## hexagonal Pd₂AuZn₆ [P6̄2m]
DFT-PBEsol results
bulk modulus: 130 GPa

## orthorhombic VWRhAu [Pmmm]
HSE12 results
bulk modulus: 272 GPa

## rhombohedral PbSn₄Se₅ [R3̄m]
DFT-PBEsol results
bulk modulus: 55 GPa

## Na2LaBiTe4 [P2/m]
DFT-PBEsol results
bulk modulus: 29 GPa

## orthorhombic Ta₃Al₅ [Pmmm]
DFT-PBEsol results
bulk modulus: 150 GPa

## Ru2Ni3Ag [P4/mmm]
DFT-r2SCAN results
bulk modulus: 215 GPa

## V6Mo3AlZn2 [Immm]
DFT-r2SCAN results
bulk modulus: 194 GPa

## orthorhombic InAl₄N₅ [Imm2]
PET-MAD-S 1.6 (machine-learned potential) results
bulk modulus: 187 GPa

## B4P2AsSb [P3m1]
PET-OMat-S (machine-learned potential) results
bulk modulus: 131 GPa

## orthorhombic Mo₃Ir₂Cu₃ [Amm2]
DFT-PBEsol results
bulk modulus: 246 GPa

## SrMg7O8 [P3m1]
DFT-PBEsol results
bulk modulus: 107 GPa

## PoAl2S4 [I4/m]
PET-MAD-S 1.6 (machine-learned potential) results
bulk modulus: 23 GPa

## trigonal BaInAlGe₂ [P3m1]
PET-OMAD-S (machine-learned potential) results
bulk modulus: 47 GPa

## cubic sodium hexafluorotantalate (NaTaF₆) [Fm3̄m]
PBEsol+D3(BJ)-ATM results
bulk modulus: 25 GPa
experiment: bulk modulus 14.47 GPa (high-pressure powder diffraction)

## tetragonal ZrAl₂Si [I4/mmm]
DFT-PBEsol results
bulk modulus: 118 GPa

## rhombohedral Ba₂BN₂H [R3̄m]
DFT-PBEsol results
bulk modulus: 33 GPa

## VWAl [Cmcm]
DFT-PBEsol results
bulk modulus: 206 GPa

## orthorhombic Hf₂IrSi₂ [Immm]
DFT-PBEsol results
bulk modulus: 197 GPa

## HfNbW2C4 [Pmm2]
DFT-PBEsol results
bulk modulus: 335 GPa

## triclinic Sb₄Te₄SeS₃ [P1]
PET-OMAD-S+D3(BJ) (machine-learned potential) results
bulk modulus: 42 GPa

## monoclinic Al₆P₃SbAs₂ [Cm]
DFT-PBEsol results
bulk modulus: 74 GPa

## Li2TaNbSe6 [R3]
DFT-PBEsol results
bulk modulus: 49 GPa

## HfSiGe2O8 [Pmmm]
DFT-PBEsol results
bulk modulus: 231 GPa

## tetragonal Mn₄RhAu₃ [I4/mmm]
SevenNet-0 (machine-learned potential) results
remark: not the ground state
bulk modulus: 124 GPa